MgZnGe (P4/nmm, no. 129) | r²SCAN | volume per atom: 17.9 A^3/atom
SrAcAlSnO6 (R3, no. 146) | HSE | volume per atom: 12.3 A^3/atom
RbLiS (P4/nmm, no. 129) | r2SCAN+rVV10 | volume per atom: 23.0 A^3/atom [observed: volume 23.67 Å³/atom (diffraction)]
BaPt (Pnma, no. 62) | r²SCAN | volume per atom: 29.5 A^3/atom [observed: BaPt (P63/mmc): volume 30.01 Å³/atom (293 K, diffraction)]
LiBeBO3 (Cc) | r²SCAN | volume per atom: 7.9 A^3/atom [observed: LiBeBO3 (P-1): volume 8.54 Å³/atom (293 K, diffraction)]
LuPtPb (F-43m, no. 216) | r²SCAN | volume per atom: 24.2 A^3/atom
InTeI (P21/c, no. 14) | rev-vdW-DF2 | volume per atom: 38.9 A^3/atom [observed: volume 38.96 Å³/atom (diffraction)]
NaCu2NbS4 (P-42m, no. 111) | r2SCAN+rVV10 | volume per atom: 25.3 A^3/atom [observed: NaCu2NbS4 (Ama2): volume 23.76 Å³/atom (293 K, diffraction)]
Cu3Be2H (I4/mmm, no. 139) | r²SCAN | volume per atom: 8.8 A^3/atom
HoAlGeO (P4/nmm) | r²SCAN | volume per atom: 17.4 A^3/atom
SrCaN (R3m, no. 160) | r2SCAN+rVV10 | volume per atom: 26.3 A^3/atom
LiInSi2As4 (I-4, no. 82) | r2SCAN+rVV10 | volume per atom: 22.6 A^3/atom
ZrIn2 (Cmmm, no. 65) | r²SCAN | volume per atom: 22.2 A^3/atom
C3SeBr (C2/c, no. 15) | PBE+D3 | volume per atom: 18.0 A^3/atom
Pb3I2Cl4 (R-3m) | r2SCAN+rVV10 | volume per atom: 33.3 A^3/atom
ThAuGe (P-6m2, no. 187) | r²SCAN | volume per atom: 22.9 A^3/atom
TcOsAl2 (P4/mmm) | r²SCAN | volume per atom: 13.8 A^3/atom
Ca2SnS4 (Cmmm) | r2SCAN+rVV10 | volume per atom: 24.9 A^3/atom
LaGaSiO (P4/nmm, no. 129) | r²SCAN | volume per atom: 19.4 A^3/atom
YbTh(PO4)2 (Pc) | r²SCAN | volume per atom: 12.2 A^3/atom
Mg2ScTaO6 (R3, no. 146) | r2SCAN+rVV10 | volume per atom: 10.9 A^3/atom
AuCl2 (gold(I,III) chloride) (P-1, no. 2) | rev-vdW-DF2 | volume per atom: 25.3 A^3/atom [observed: volume 25.38 Å³/atom (diffraction)]
La4Si3 (Cmcm, no. 63) | r²SCAN | volume per atom: 27.5 A^3/atom
K2Pb2Ge2O7 (P-3) | r²SCAN | volume per atom: 17.6 A^3/atom
LiBeN (P21/c, no. 14) | r²SCAN | volume per atom: 8.2 A^3/atom [observed: volume 8.58 Å³/atom (diffraction)]
UO2(SO4) (P31) | r²SCAN | volume per atom: 16.8 A^3/atom [observed: UO2(SO4) (P21/c): volume 15.08 Å³/atom (diffraction)]
OsIrBe2Si (P4/nmm, no. 129) | r²SCAN | volume per atom: 11.4 A^3/atom
LaCoC2 (Amm2, no. 38) | r2SCAN+rVV10 | volume per atom: 13.5 A^3/atom
NaAuTe (Pnma) | r²SCAN | volume per atom: 29.4 A^3/atom [observed: NaAuTe (P63/mmc): volume 25.54 Å³/atom (diffraction)]
ErMgGa (P-62m, no. 189) | r²SCAN | volume per atom: 21.8 A^3/atom
LaSbO (P4/nmm, no. 129) | r²SCAN | volume per atom: 24.2 A^3/atom
LiC5O4N2H3·H2O (P1, no. 1) | r2SCAN+rVV10 | volume per atom: 9.1 A^3/atom [observed: volume 9.52 Å³/atom (110 K, diffraction)]